DFT results

cotunnite-type MnF2(010) slab, 10.5 Å film by r²SCAN+rVV10 (remark: not the ground state) -> maximum local spin moment 4.429 Bohr magnetons
Cu3O2F2(010) slab (P21/c, no. 14), 9.0 Å film by hybrid DFT (HSE06) (remark: doubtful: two programs disagree under PBEsol) -> maximum local spin moment 0.776 Bohr magnetons
zircon-type VYbO4(100) slab, 3.5 Å film by DFT (r2SCAN) -> maximum local spin moment 0.892 Bohr magnetons
WMn2Ba3O9 (P-3m1, no. 164) by DFT (r2SCAN) -> maximum local spin moment 3.579 Bohr magnetons
SrNi2F6 (C2/m) by TM -> maximum local spin moment 1.729 Bohr magnetons
MnUBa2O6 (Fm-3m, no. 225) by DFT (PBEsol) -> maximum local spin moment 3.730 Bohr magnetons
UOS (P4/nmm) by DFT (PBEsol) -> maximum local spin moment 1.556 Bohr magnetons [experimental value: ordered moment = 1.9 μB (for U, 4.2 K, neutron diffraction at liquid-helium temperature)]
Sc5Al3N8 (P4mm), neutral Al vacancy (site 2 of 2), 32-atom cell by DFT (PBEsol) -> maximum local spin moment 0.140 Bohr magnetons
delafossite CuAlO2 (R-3m), Ti substituting for Cu, 1 in 13 by hybrid DFT (HSE06) (remark: doubtful) -> maximum local spin moment 1.299 Bohr magnetons
MnTl2Br6 (Fm-3m, no. 225) by GAM -> maximum local spin moment 3.367 Bohr magnetons
NiAsO4 (I41md), (100) surface, 9.3 Å film by HISS -> maximum local spin moment 1.393 Bohr magnetons
FeKSSe (P2, no. 3) by DFT (LDA) -> maximum local spin moment 3.111 Bohr magnetons